With r2SCAN meta-GGA, we obtain for LiBC [P6_3/mmc] an electronic permittivity by r2SCAN of 10.10. Calculations on SiC [Pnma] with r2SCAN meta-GGA yield a density of 3.19 g/cm³, an energy above competing phases of 35 meV/atom and a cohesive energy of 6.41 eV/atom. Measurements on SiC (phase not stated) find a cohesive energy of 294.9 kcal/mol. Measurements on SiC (phase not stated, 6-layer polytype) find a density of 3.22 g/cm³ (ceramic, hot-pressed armor grade SiC-N, mixed 6H, 15R, 3C polytypes). With r2SCANh, we obtain for Sc16Zn7BaO32 [P-43m] a volume of 12.2 Å³ per atom. Calculations on bcc Ag with r2SCAN meta-GGA yield a density of 10.29 g/cm³, a cohesive energy of 2.84 eV/atom and a states at Fermi level of 0.271 per eV per atom. Experiment gives Ag (Fm-3m) a density of 10.5 g/cm³ (bulk) and a cohesive energy of 69.12 kcal/mol (heat of atomization). With HSE06 hybrid DFT, we obtain for Fe2ThSiC [Cmcm] a calculated band gap of 0.00 eV. Calculations on Sc5Pt9Si7 [P-6] with r2SCAN meta-GGA yield a density of 10.80 g/cm³, an energy above competing phases of -24 meV/atom, a cohesive energy of 6.12 eV/atom and a states at Fermi level of 0.16 per eV per atom. Calculations on a (110) slab of CdCa3S4 [Pm-3m] with r2SCAN+rVV10 yield a surface energy of 0.84 J/m². Calculations on MnP4O11 [Cmme] with r2SCAN+U+rVV10 yield a volume of 15.1 Å³ per atom. Measurements on MnP4O11 (P-1) find a volume of 12.91 Å³/atom (diffraction). Calculations on BiPtBaK [Ama2] with HSEsol yield a calculated band gap of 0.80 eV. With r2SCAN+U+rVV10, we obtain for Ti5Tl2O11 [C2/m] a bulk modulus of 131 GPa. With r2SCAN meta-GGA, we obtain for Al2FeY [Cmcm] a bulk modulus of 86 GPa. With r2SCAN meta-GGA, we obtain for a (111) slab of CuScSb [F-43m] a surface energy of 0.80 J/m². With r2SCAN meta-GGA, we obtain for NbNi5 [F-43m] a mean energy of a set of vacancies of 1.71 eV. With r2SCAN meta-GGA, we obtain for LaCaGe3 [Fmmm] a density of 5.08 g/cm³, an energy above competing phases of 18 meV/atom, a cohesive energy of 4.28 eV/atom and a states at Fermi level of 0.16 per eV per atom. With r2SCAN+U, we obtain for ScFeSr2O5 [Ima2] a largest atomic moment of 3.70 μB, a magnetisation of 0.00 T and a lead of parallel spins over the best other order of -127 meV per magnetic atom. Calculations on ReMn15N16 [Im-3m] with r2SCAN meta-GGA yield a shear modulus of 118 GPa and a Young's modulus of 297 GPa. With DD-r2SCANH with spin-orbit coupling, we obtain for ZnP6ON10 [C2/m] an excess of the least direct gap over the band gap by DD-r2SCANH of 0.24 eV. With r2SCAN+rVV10, we obtain for Mg3NF3 [Pm-3m] a bulk modulus of 122 GPa. With SCAN, we obtain for Ba4RuO5 [Immm] (remark: the magnetic order is undecided) a net magnetic moment of 0.20 μB per atom. Calculations on Ni4CuO5 [Pnnm] with r2SCAN+U yield a net magnetic moment of 0.00 μB per atom. With r2SCAN+rVV10, we obtain for TlIO7Se [P2_1] a formation energy of -0.60 eV per atom. With r2SCAN meta-GGA, we obtain for ThBeN2 [P2_1/c] a formation energy of -1.48 eV per atom. Calculations on a (001) slab of ScCuI4 [C2/m] with r2SCAN+D4 yield a surface energy of 0.10 J/m². With r2SCAN meta-GGA, we obtain for a (21-30) slab of Tl6Si2O7 [P-3] a surface energy of 0.20 J/m².